Crystal & Space group & System & Theory & Remark & Result & observed \\
\hline
tetragonal NiCs2F5 & No. 123 & - & PBE+U & - & formation enthalpy -2.5 eV atom⁻¹ & - \\
rhombohedral CrHS2 & No. 160 & - & PBE & - & net spin moment 0.0 μB/atom & - \\
cubic NaKS & No. 215 & - & HSEsol & - & theoretical energy gap 3.4 eV & - \\
orthorhombic GaNi3Sc2Si4 & No. 72 & - & r²SCAN & - & G-modulus 67 GPa; E 174 GPa & - \\
orthorhombic Pb3Ga3Yb2 & No. 47 & - & r²SCAN & - & formation enthalpy -0.4 eV atom⁻¹ & - \\
monoclinic ZnLi2O2 & No. 10 & - & r2SCANh & - & formation enthalpy -1.8 eV atom⁻¹ & - \\
rhombohedral Y2Lu3P4 & No. 166 & - & r2SCAN+rVV10 & - & cell volume per atom 23 Å³/atom & - \\
orthorhombic BeAuNb5Si & No. 69 & - & r²SCAN & - & net spin moment 0.0 μB/atom & - \\
monoclinic SnFeSe2 & No. 14 & - & PBE & - & cell volume per atom 28 Å³/atom & - \\
Mg(BF4)Br & P42/mmc & - & r²SCAN & - & density ρ 2.69 g/cm3; cohesive energy (E_coh) 4.75 eV atom⁻¹ & - \\
Ti3TaC2N2 & R-3m & - & r²SCAN & - & G-modulus 209 GPa; E 507 GPa & - \\
hexagonal MgCsAs & No. 194 & - & HSE06 & - & theoretical energy gap 1.3 eV & - \\
FeScF8 & Fm-3m & - & r2SCAN+U & - & formation enthalpy -2.6 eV atom⁻¹ & - \\
tetragonal Al3Mn2Si2 & No. 139 & - & r²SCAN & - & cell volume per atom 12 Å³/atom & - \\
rhombohedral ordered UAs0.5P0.5 & No. 166 & - & PBEsol & - & Eg (PBEsol, f bands excluded, Hubbard-I valence) 0.0 eV & - \\
rhombohedral SrTa2O9B2 & No. 155 & - & r²SCAN & - & formation enthalpy -3.0 eV atom⁻¹ & - \\
orthorhombic rubidium tetrafluoroberyllate & No. 70 & - & r²SCAN & - & cell volume per atom 18 Å³/atom & Rb2BeF4 (Pnma): volume 16.21 Å³/atom (diffraction) \\
manganese aluminum boride MAB phase & - & spin polarization neglected & r²SCAN & - & compression modulus 258 GPa & - \\
SmAsO4 & I41/amd & - & r²SCAN & - & cell volume per atom 14 Å³/atom & - \\
monoclinic FeSr2O4 & No. 12 & - & r2SCAN+U & - & density ρ 4.40 g/cm3; energy above the convex hull of competing phases 205 meV atom⁻¹ & - \\
Sm(OH)2Br & P21/m & - & vdW-DF-cx & - & cell volume per atom 13 Å³/atom & - \\
hexagonal BaPO3 & No. 186 & - & PBE & - & cell volume per atom 17 Å³/atom & - \\
tetragonal NiMgCs2H6 & No. 139 & - & r2SCAN+rVV10 & - & density ρ 4.23 g/cm3; energy above the convex hull of competing phases 203 meV atom⁻¹; cohesive energy (E_coh) 2.34 eV atom⁻¹ & - \\
orthorhombic GaMg2CuS4 & No. 31 & - & r2SCAN+rVV10 & - & density ρ 3.15 g/cm3; energy above the convex hull of competing phases 51 meV atom⁻¹; cohesive energy (E_coh) 4.04 eV atom⁻¹ & - \\
tetragonal RbOH·2H2O & No. 99 & compare: elements & PBE & - & DFT-PBE atomic volume 10.85 Å³/atom; GGA-PBE formation energy E_form -1.163 eV atom⁻¹ & RbOH(H2O)2 (phase not stated): formation enthalpy -251.73 kcal/mol (single crystal, 298 K) \\
triclinic ZrCrOF5 & No. 1 & - & r2SCAN+U & - & formation enthalpy -3.5 eV atom⁻¹ & - \\
orthorhombic Cs2TeSe4 & No. 63 & - & r2SCAN+rVV10 & - & net spin moment 0.0 μB/atom & - \\
monoclinic VMgLa2O6 & No. 14 & - & r2SCAN+U & - & cell volume per atom 12 Å³/atom & - \\
triclinic Ni2F5 & No. 2 & - & r2SCAN+U & - & maximum magnetic moment on an individual atom 1.72 Bohr magnetons; μ0M 0.45 T; energy of the lowest non-ferromagnetic order relative to the ferromagnetic state 3 meV per magnetic atom & - \\
tetragonal Zn2KPS & No. 107 & - & G0W0 with the Bethe-Salpeter equation (from r2SCAN) & estimated for the indirect exciton, with the direct one at 3.00 eV & theoretical Eg^opt (G0W0+BSE) 2.93 eV & - \\
Hf3Ta2O11 & Pnna & - & HSE06 & - & theoretical min. direct gap 4.85 eV; density ρ 9.11 g/cm3; energy above the convex hull of competing phases 28 meV atom⁻¹ & - \\
Ce2AlSi3 & Imm2 & - & r²SCAN & - & maximum magnetic moment on an individual atom 0.94 Bohr magnetons; μ0M 0.00 T; absolute DOS spin polarization at EF 0.0 %; energy of the lowest non-ferromagnetic order relative to the ferromagnetic state -10 meV per magnetic atom & - \\